Calculated properties

PBE+D3 gives chalcopyrite zinc silicon arsenide a lattice constant a of 5.595 Å and a lattice constant c of 10.903 Å. In experiments on it, a = 5.61, c = 10.88 Å. optB86b-vdW predicts that monoclinic phosphoric acid (P2₁/c, #14) has a lattice constant a of 5.743 Å, a lattice constant b of 4.784 Å, a lattice constant c of 11.479 Å and a cell angle β of 95.15 degrees. r²SCAN+rVV10 predicts that Y2C electride (R-3m) has a lattice constant a of 3.609 Å and a lattice constant c of 18.311 Å. Experimentally, Y2C (R-3m) has a = 3.617, c = 17.96 Å (anti-CdCl2 type). r²SCANh predicts that GdVO4 (I41/amd) has a lattice constant a of 7.202 Å and a lattice constant c of 6.330 Å. In experiments on it, a = 7.18, c = 6.3 Å (ZrSiO4 type). optB88-vdW predicts that chalcopyrite CuGaTe2 (I-42d) has a lattice constant a of 6.092 Å and a lattice constant c of 12.162 Å. In experiments on it, a = 5.994, c = 11.91 Å. revTPSS gives Pb5Ge3O11 (P3) a lattice constant a of 10.310 Å and a lattice constant c of 10.763 Å. Measurements on it find a = 10.19, c = 10.624 Å (ferroelectric, trigonal P3). r²SCAN+rVV10 predicts that NaInTe2 (I4/mcm) has a lattice constant a of 8.279 Å and a lattice constant c of 7.198 Å. Experiment gives it a = 8.33, c = 7.27 Å. r²SCANh predicts that α-sodium molybdate has a lattice constant a of 9.049 Å. In the lab, it shows a = 9.108 Å (298 K).